DFT results

With PBEsol+D3, we obtain for ordered CsSrCl1.5Br1.5 (P-4m2, No. 115) (remark: doubtful) a m_h* (harmonic average over directions) of 2.041 m_e.

With hybrid DFT (HSE06), we obtain for Cs2SiSe3 (C2/m, No. 12) (+3.6% shear strain between [001] and [010]) a calculated lowest direct bandgap of 3.250 eV.

Calculations on rhombohedral CrCl3 (R-3) (-0.75% uniaxial strain along [11-20]) with r2SCAN+rVV10 yield a V/N of 22 Å³/atom. In experiments on unstrained CrCl3 (P3212), the volume is 22.60 Å³/atom (diffraction).

Calculations on PbBeS2 (P-6m2, No. 187) with r2SCAN+rVV10 yield a formation energy per atom of -0.7 eV atom⁻¹.